Calculated properties

Task: estimate the r2SCAN result for CdPt5Sb in P4/mmm (remark: without LO-TO splitting).
Answer: highest-frequency Γ mode without LO–TO splitting 203 1/cm

Task: estimate the LDA result for K1 Lu1 O2 in P63/mmc (remark: without LO-TO splitting).
Answer: highest-frequency Γ mode without LO–TO splitting 516 1/cm

Q: What does PBEsol give for Ca1 O6 Zn5 in C222 (remark: without LO-TO splitting)?
A: The highest-frequency Γ mode without LO–TO splitting is 537 1/cm.

Task: estimate the HSE12s result for Al1 Ir1 Li1 Zr1 in F-43m (on the lattice of ZrIrCuAl) (remark: without LO-TO splitting).
Answer: highest-frequency Γ mode without LO–TO splitting 431 1/cm

Q: What does r2SCAN give for TiGaSi in Cmcm (remark: without LO-TO splitting)?
A: The highest-frequency Γ mode without LO–TO splitting is 402 1/cm.

Task: estimate the SevenNet-0 (machine-learned potential) result for wurtzite indium monoantimonide (+4.5% shear strain between [0001] and [1-100]) (remark: without LO-TO splitting).
Answer: highest-frequency Γ mode without LO–TO splitting 154 1/cm
Experiment gives unstrained InSb (zinc blende, F-43m) a highest zone-centre phonon of 180 cm⁻¹ (Raman spectroscopy).

Q: What does HSE06 give for Bi2 O6 Pb1 Sn1 in R3 (remark: without LO-TO splitting)?
A: The highest-frequency Γ mode without LO–TO splitting is 592 1/cm.

Q: What does PBEsol give for Al4 Pd5 Sc1 in P4/mmm (remark: without LO-TO splitting)?
A: The highest-frequency Γ mode without LO–TO splitting is 329 1/cm.

Task: estimate the PBEsol result for Au2 Ga1 In1 Te4 in I-4 (at 8 GPa) (remark: without LO-TO splitting).
Answer: highest-frequency Γ mode without LO–TO splitting 234 1/cm

Task: estimate the AM05 result for bismuth oxyselenide (Bi2O2Se) in I4/mmm (remark: without LO-TO splitting).
Answer: highest-frequency Γ mode without LO–TO splitting 441 1/cm

Q: What does r2SCAN give for Au2Ag2SnSb in I4mm (on the lattice of Au2Cu2SnSb) (remark: without LO-TO splitting)?
A: The highest-frequency Γ mode without LO–TO splitting is 213 1/cm.

Task: estimate the HSE06 result for Fe1 Hf1 Ru1 Sc1 in F-43m (remark: without LO-TO splitting).
Answer: highest-frequency Γ mode without LO–TO splitting 274 1/cm

Task: estimate the r2SCAN+D4 result for Ca2HgZnTe4 in R3m (remark: without LO-TO splitting).
Answer: highest-frequency Γ mode without LO–TO splitting 236 1/cm

Q: What does MACE-MPA-0 (machine-learned potential) give for La4 O1 Zn2 in I4/mmm (remark: without LO-TO splitting)?
A: The highest-frequency Γ mode without LO–TO splitting is 268 1/cm.

Q: What does BEEF-vdW give for Br1 H3 S1 in R3m (remark: doubtful: it relaxed to a cell whose proportions differ from the given one's by over 8%; without LO-TO splitting)?
A: The highest-frequency Γ mode without LO–TO splitting is 2187 1/cm.

Q: What does PET-OMat-S (machine-learned potential) give for Au3 Li1 Y4 in P4/mmm (+2.4% biaxial strain in the (001) plane, other dimensions held) (remark: without LO-TO splitting)?
A: The highest-frequency Γ mode without LO–TO splitting is 293 1/cm.

Task: estimate the r2SCAN+D3(BJ) result for C2 Hg1 N2 Se2 in P21/c (remark: without LO-TO splitting).
Answer: highest-frequency Γ mode without LO–TO splitting 2192 1/cm

Q: What does PBEsol give for Al6 Cu1 Rh1 in Cmmm (remark: without LO-TO splitting)?
A: The highest-frequency Γ mode without LO–TO splitting is 371 1/cm.

Q: What does PET-OMAD-S (machine-learned potential) give for Ge1 Ni1 Ti1 in Pnma (remark: without LO-TO splitting)?
A: The highest-frequency Γ mode without LO–TO splitting is 311 1/cm.

Q: What does GAM give for BaSrAgBi in F-43m (at 4 GPa) (remark: without LO-TO splitting)?
A: The highest-frequency Γ mode without LO–TO splitting is 114 1/cm.

Q: What does r2SCAN give for Ca3 S8 Sn1 Sr3 in R-3m (+1.5% uniaxial strain along [11-20]) (remark: without LO-TO splitting)?
A: The highest-frequency Γ mode without LO–TO splitting is 272 1/cm.

Task: estimate the HSE06 result for F6 Mn1 Sr1 in R-3m (remark: without LO-TO splitting).
Answer: highest-frequency Γ mode without LO–TO splitting 635 1/cm

Task: estimate the SevenNet-0+D3(BJ) (machine-learned potential) result for Li1 S2 Sb1 in Pnma (remark: without LO-TO splitting).
Answer: highest-frequency Γ mode without LO–TO splitting 372 1/cm

Task: estimate the PBEsol result for Nb3 Rh1 in Fm-3m (remark: without LO-TO splitting).
Answer: highest-frequency Γ mode without LO–TO splitting 227 1/cm

Q: What does PBEsol give for Mo2 Rh1 Ti3 in P4/mmm (remark: without LO-TO splitting)?
A: The highest-frequency Γ mode without LO–TO splitting is 302 1/cm.

Q: What does PET-MAD-S 1.6 (machine-learned potential) give for Ag2 Cu1 Sn1 in I4/mmm (remark: without LO-TO splitting)?
A: The highest-frequency Γ mode without LO–TO splitting is 158 1/cm.

Q: What does SevenNet-l3i5+D3(BJ) (machine-learned potential) give for RbNa2LaI6 in R3 (remark: without LO-TO splitting)?
A: The highest-frequency Γ mode without LO–TO splitting is 146 1/cm.

Task: estimate the r2SCAN result for Cd1 Se2 Sn2 Te1 in P3m1 (+3% biaxial strain in the (0001) plane) (remark: without LO-TO splitting).
Answer: highest-frequency Γ mode without LO–TO splitting 142 1/cm

Q: What does r2SCAN give for Mg1 Zn8 in I4/mmm (remark: without LO-TO splitting)?
A: The highest-frequency Γ mode without LO–TO splitting is 258 1/cm.

Task: estimate the r2SCAN result for At4 Cd1 Zn1 in P2221 (remark: without LO-TO splitting).
Answer: highest-frequency Γ mode without LO–TO splitting 169 1/cm

Q: What does HSE06 give for Ag5 Al1 in P4/mmm (+0.75% uniaxial strain along [100]) (remark: without LO-TO splitting)?
A: The highest-frequency Γ mode without LO–TO splitting is 228 1/cm.

Q: What does PET-OMAD-S (machine-learned potential) give for SnSiGe2 in Pm (remark: without LO-TO splitting)?
A: The highest-frequency Γ mode without LO–TO splitting is 370 1/cm.